| crystal | space group | system | functional | remark | highest zone-center phonon [cm-1] | experiment |
|---|---|---|---|---|---|---|
| Li2TlAsTe4 | I-42m | - | MACE-MPA-0 (machine-learned potential) | without LO-TO splitting | 296 | - |
| AgGa7 | Fm-3m | - | DFT-PBEsol | without LO-TO splitting | 163 | - |
| In3Al2AsSb4 | R3m | pressure: 2 GPa | DFT (LDA) | without LO-TO splitting | 365 | - |
| In2Ga2PAs3 | R3m | +3% biaxial strain in the (10-10) plane | DFT (LDA) | without LO-TO splitting | 310 | - |
| Hf2Ta3Pt | R-3m | fixed Hf2V3Pt cell | DFT-r2SCAN | without LO-TO splitting | 325 | - |
| Sn3S2Se4 | P3m1 | uniaxially strained by +1% along [0001] | rVV10 | without LO-TO splitting | 291 | - |
| HfNbSi4C6 | Cm | - | DFT-r2SCAN | without LO-TO splitting | 798 | - |
| Ta3NbRh4In2 | Amm2 | +0.8% biaxial strain in the (010) plane | DFT-r2SCAN | without LO-TO splitting | 241 | - |
| 1T-PtTe2 | - | uniaxially strained by +1% along [11-20] | DFT-HSE06 | without LO-TO splitting | 176 | - |
| rhombohedral ZnIn2S4 | R3m | +1.5% (0001) biaxial strain | rVV10 | without LO-TO splitting | 336 | - |
| SrPb5Te6 | C2/m | at 1.5 GPa | DFT-HSE06 | without LO-TO splitting | 131 | - |
| BaMgCu2Al2 | P-3m1 | - | PET-MAD-S 1.6 (machine-learned potential) | without LO-TO splitting | 312 | - |
| LiLaTe2 | P-3m1 | - | DFT-PBEsol | without LO-TO splitting | 282 | - |
| PbGaAlTe4 | P4/nbm | - | MACE-MPA-0 (machine-learned potential) | without LO-TO splitting | 294 | - |
| Al2BiSbO8 | Cmmm | - | DFT-PBEsol | without LO-TO splitting | 756 | - |
| TaNi | P4/nmm | +1.5% (001) biaxial strain | DFT-r2SCAN | without LO-TO splitting | 222 | - |
| BaRuAs | P4/nmm | +1% biaxial strain in the (001) plane | DFT-HSE06 | without LO-TO splitting | 270 | - |
| PdSiGe | Pmn21 | - | PET-OMat-S (machine-learned potential) | without LO-TO splitting | 348 | - |
| Pt8Cu | I4/mmm | - | DFT-r2SCAN | without LO-TO splitting | 185 | - |
| Hf2AgCu | P4mm | - | DFT-PBEsol | without LO-TO splitting | 173 | - |
| Fe6Al3VSi2 | Cmmm | uniaxially strained by +1.6% along [001], zero transverse strain | DFT-r2SCAN | without LO-TO splitting | 393 | - |
| LuRhH6 | R-3m | - | PET-OMAD-S (machine-learned potential) | without LO-TO splitting | 2049 | - |
| beta-cristobalite SiO2 | I-42d | uniaxially strained by +3% along [100] | DFT-PBEsol | without LO-TO splitting | 1127 | unstrained SiO2 (P42/mnm): highest zone-centre phonon 966.2 cm⁻¹ (Raman) |
| 1T-PdSe2 | P-3m1 | +0.75% shear strain between [0001] and [1-100] | HISS | without LO-TO splitting | 265 | unstrained PdSe2 (orthorhombic puckered pentagonal layered, Pbca): highest zone-centre phonon 271.5 cm⁻¹ (300 K, Raman) |
| WCu2Al | P4/mmm | - | DFT-PBEsol | without LO-TO splitting | 304 | - |
| YAgOSe | P4/nmm | - | MACE-MPA-0 (machine-learned potential) | without LO-TO splitting | 433 | - |
| ordered W0.25Mo0.75Se2 | P-6m2 | uniaxially strained by -0.75% along [11-20] | GFN1-xTB (tight binding) | doubtful: it relaxed to a cell whose proportions differ from the given one's by over 8%; without LO-TO splitting | 303 | - |
| FrLiHgS2 | I-4m2 | +2.25% shear strain between [110] and [001] | r2SCAN+D3(BJ) | without LO-TO splitting | 307 | - |
| V5Al | Cmmm | - | DFT-HSE06 | without LO-TO splitting | 390 | - |
| ScCu5 | F-43m | - | SevenNet-0 (machine-learned potential) | without LO-TO splitting | 326 | - |
| In4BSb5 | Imm2 | - | PET-OMAD-S (machine-learned potential) | without LO-TO splitting | 518 | - |
| V3MoO6 | R3 | - | DFT-r2SCAN | doubtful; without LO-TO splitting | 607 | - |